2H-BaNiO3 in P63/mmc, -3% uniaxial strain along [0001] by HISS+SOC (remark: without LO-TO splitting) -> top zone-centre optical mode 722 1/cm
tetragonal Ta3W2Co in P4/mmm by SevenNet-l3i5 (machine-learned potential) (remark: without LO-TO splitting) -> top zone-centre optical mode 189 1/cm
RbCa2Cl5 in Immm, at 6 GPa by DFT-PBEsol (remark: without LO-TO splitting) -> top zone-centre optical mode 321 1/cm
cubic Sr2RuH6 in Fm-3m, +2% (001) biaxial strain by r²SCAN+D3(BJ)-ATM (remark: without LO-TO splitting) -> top zone-centre optical mode 1783 1/cm
trigonal Ni2Ga2Sn in P-3m1, -1.5% (0001) biaxial strain by CHGNet 0.3.0 (machine-learned potential) (remark: without LO-TO splitting) -> top zone-centre optical mode 192 1/cm
Na2InYI6 in R3, on the lattice of Na2InBiI6 by DFT-HSE06 (remark: without LO-TO splitting) -> top zone-centre optical mode 160 1/cm
cubic Ti6PdCu in Pm-3 by DFT-PBEsol (remark: without LO-TO splitting) -> top zone-centre optical mode 299 1/cm
PoO2 in Fm-3m by DFT-PBEsol (remark: without LO-TO splitting) -> top zone-centre optical mode 454 1/cm
trigonal Cu2ZrAs2 in P-3m1 by DFT-HSE06 (remark: without LO-TO splitting) -> top zone-centre optical mode 226 1/cm
cubic NbMnRuIr in F-43m by DFT-r2SCAN (remark: without LO-TO splitting) -> top zone-centre optical mode 235 1/cm
trigonal Y2Pt3AuAl2 in P3m1 by PET-OMat-S (machine-learned potential) (remark: without LO-TO splitting) -> top zone-centre optical mode 283 1/cm
rhombohedral Pb3Sb2S4Te2 in R-3m by DFT (LDA) (remark: without LO-TO splitting) -> top zone-centre optical mode 237 1/cm
Ta2Ti2CN in Imm2 by DFT-PBEsol (remark: without LO-TO splitting) -> top zone-centre optical mode 718 1/cm
orthorhombic CsMg2Cd2As3 in Pmmm by DFT-PBEsol (remark: without LO-TO splitting) -> top zone-centre optical mode 265 1/cm
MgHg2Te3 in I-4m2 by SOGGA (remark: without LO-TO splitting) -> top zone-centre optical mode 257 1/cm
tetragonal PdCuZn in I4mm by DFT-HSE06 (remark: doubtful: it relaxed to a cell whose proportions differ from the given one's by over 8%; without LO-TO splitting) -> top zone-centre optical mode 190 1/cm
tetragonal Co2IrZn in P4/mmm by DFT-HSE06 (remark: without LO-TO splitting) -> top zone-centre optical mode 247 1/cm
β-PbO2 in P42/mnm by vdW-DF3-opt1 (remark: without LO-TO splitting) -> top zone-centre optical mode 609 1/cm [experiment: highest zone-centre phonon = 653 cm⁻¹ (Raman)]
Al2PbBr6 in R3, on the lattice of Ga2PbBr6 by rVV10 (remark: without LO-TO splitting) -> top zone-centre optical mode 461 1/cm
tetragonal CoPd3 in P4/mmm, +2% (001) biaxial strain, out-of-plane dimension fixed by CHGNet 0.3.0 (machine-learned potential) (remark: without LO-TO splitting) -> top zone-centre optical mode 159 1/cm
monoclinic BaMgB2O5 in C2, +0.5% (100) biaxial strain by HSE12s (remark: without LO-TO splitting) -> top zone-centre optical mode 1424 1/cm
tetradymite-type Bi2Se2Te, -1.5% (0001) biaxial strain by GFN1-xTB (tight binding) (remark: without LO-TO splitting) -> top zone-centre optical mode 213 1/cm [experiment: unstrained Bi2Se2Te (rhombohedral tetradymite-type, R-3m): highest zone-centre phonon = 159 cm⁻¹ (300 K, polarised micro-Raman)]
Sc2ZrSe4 in Cmmm by PET-OMat-S (machine-learned potential) (remark: without LO-TO splitting) -> top zone-centre optical mode 254 1/cm
monoclinic VRh in P2/m by PET-OMat-S (machine-learned potential) (remark: without LO-TO splitting) -> top zone-centre optical mode 281 1/cm